First-principles data

Experiment gives CoF2 (P42/mnm) a volume of 11.69 Å³/atom (diffraction). With r2SCAN+U+rVV10, we obtain for trigonal CoF₂ [P3̄1m] a volume of 11.3 Å³/atom.
With r2SCAN+U, we obtain for monoclinic BaV₆O₁₆ [Cm] a bulk modulus of 29 GPa.
With DFT (r2SCAN), we obtain for cubic Cs₂GeSi [P23] an energy of formation of -0.24 eV/atom.
Calculations on monoclinic NiAuSn₂Bi₄ [C2/m] with r2SCAN+rVV10 yield a volume of 27.4 Å³/atom.
Calculations on TaVSbTe6 [C2/c] with r2SCAN+rVV10 yield a volume of 28.9 Å³/atom.
With r2SCAN+rVV10, we obtain for monoclinic AgAu₅Se₃ [C2/c] an energy of formation of -0.04 eV/atom.
With hybrid DFT (HSE06), we obtain for orthorhombic LiScGeS₄ [Cmcm] a calculated band gap of 0.79 eV.
With the RPA on the spins' coupling (on r2SCAN+U's orbitals), we obtain for orthorhombic VO₂ [Pca2₁] a lead of parallel spins by the RPA of 12 meV per magnetic atom.
Calculations on monoclinic BeGa₂SiN₄ [Pc] with DFT (r2SCAN) yield a density of 4.95 g/cm³, an energy above competing phases of 22 meV/atom and a cohesive energy of 5.17 eV/atom.
Calculations on triclinic BaSr₅As₃ [P1̄] with DFT (r2SCAN) (remark: the magnetic order is undecided) yield a net moment of 0.00 μB/atom.
With DFT (r2SCAN), we obtain for monoclinic Cu₂ScAlO₄ [C2/m] a density of 4.85 g/cm³, an energy above competing phases of 45 meV/atom and a cohesive energy of 5.75 eV/atom.
With r2SCAN+rVV10, we obtain for monoclinic MgPd₅P₄ [P2/m] a net moment of 0.00 μB/atom.
With DFT (r2SCAN), we obtain for rhombohedral Sn₅C [R3̄m] a volume of 32.5 Å³/atom.
With DFT (r2SCAN), we obtain for orthorhombic TiCrB₂ [Pmc2₁] a bulk modulus of 260 GPa.
Calculations on tetragonal Sc₂InN₃ [P4/nmm] with DFT (r2SCAN) yield a density of 4.43 g/cm³, an energy above competing phases of 61 meV/atom, a cohesive energy of 5.56 eV/atom and a states at Fermi level of 0.10 per eV per atom.
With DFT (PBEsol), we obtain for CoNb8N9 [P-6m2] a bulk modulus of 301 GPa.
Calculations on Th2HfNbSb2 [Immm] with DFT (r2SCAN) yield an energy of formation of -0.66 eV/atom.
With DFT (r2SCAN), we obtain for a rhombohedral MnCr₂VTe₆(21̄1̄3) slab [R3̄] a surface energy of 0.46 J/m2.
With r2SCAN+rVV10, we obtain for orthorhombic In₃SbS₄ [Pnma] an energy of formation of -0.61 eV/atom.
Calculations on triclinic Zn₁₀Fe₃P₁₁S₃₆ [P1] with r2SCAN+rVV10 yield a shear modulus of 19 GPa and a Young's modulus of 47 GPa.
With DFT (r2SCAN), we obtain for a cubic CdF₂(111) slab a surface energy of 0.48 J/m2.
Experiment gives MgTe (F-43m) a band gap of 3.5 eV (quoted in the Experimental column of Table 1). Calculations on NaCl-type MgTe with r2SCAN+rVV10 yield a calculated least direct gap of 2.88 eV.
Calculations on orthorhombic Li₂Fe₂Ru₂O₉ [Pbcn] with DFT (r2SCAN) yield a shear modulus of 76 GPa and a Young's modulus of 198 GPa.
When CsN3 (I4/mcm) is measured, the density is 3.5 g/cm³ (approximate). Calculations on tetragonal CsN₃ with DFT (r2SCAN) yield a density of 3.32 g/cm³, an energy above competing phases of -14 meV/atom and a cohesive energy of 3.95 eV/atom.